Simulation summary

Crystal  Symmetry  Theory  Mean atomic volume [Å^3/atom]  measured
Cu15Ta3Nb2S20  P-42m  r²SCAN  21  -
CsSbBr₄  P2₁/c, no. 14  r2SCAN+rVV10  37  -
Rb₄CoH₆  Im3̄m, no. 229  r²SCAN  24  -
RhPtCuGa  F4̄3m, no. 216  r²SCAN  13  -
CsPbCuF6  C2/m  r2SCAN+U  18  -
Ba₃P₃O₁₀Br  P2₁2₁2₁, no. 19  r²SCAN  17  volume = 16.78 Å³/atom (293 K, diffraction)
SrYPd₁₀  Pmmm, no. 47  r²SCAN  18  -
Rb₄CuPu₃O₁₂  P1, no. 1  r2SCAN+U  16  -
La₂Mg₁₇Ru₄  I4̄2m, no. 121  r²SCAN  21  -
NbIn  P2₁/m, no. 11  r²SCAN  20  -
GdZn2  Imma  r²SCAN  20  -
Sc₄PTe₂S  P2/m, no. 10  r²SCAN  22  -
Ca₃AgGe₃  C2/m, no. 12  r²SCAN  23  -
HfPt₂Cu  I4/mmm, no. 139  r²SCAN  15  -
Ca2MgSbN  P4/mmm  r²SCAN  21  -
SrLaReN₄  P2₁/m, no. 11  r²SCAN  18  -
CsCdVBr₆  C2, no. 5  r2SCAN+U+rVV10  37  -
CsAuCl₄  C2/c, no. 15  r2SCAN+rVV10  30  -
Y4GaTeSe2  P2/m  r2SCAN+rVV10  26  -
Sr₂PtGa₃  Fmmm, no. 69  r²SCAN  25  -
PdAuSb  I4mm  r²SCAN  19  -
ScZr₂Ni₄Si₄  Immm, no. 71  r²SCAN  14  -
Sr₂Pt₄Zn₅  Fmmm, no. 69  r²SCAN  19  -
KTl2TcBr8  P2/m  r2SCAN+rVV10  33  -
La₂Mg₄RhAu  Amm2, no. 38  r²SCAN  24  -
Zr₂NiPd₃Al₂  P3m1, no. 156  r²SCAN  16  -
LaZn₂  Imma, no. 74  r²SCAN  22  volume = 23.00 Å³/atom (diffraction)
Pt₃Sn₂Sb  Cmcm, no. 63  r²SCAN  20  -
CeAg₂UO₂Te₂  P4mm, no. 99  r²SCAN  22  -
La₆SnSb₅  C2/m, no. 12  r2SCAN+rVV10  35  -
Th₅Os₂Au₂  Cmce, no. 64  r²SCAN  26  -
Ta₂Mn  I4/mmm, no. 139  r²SCAN  15  -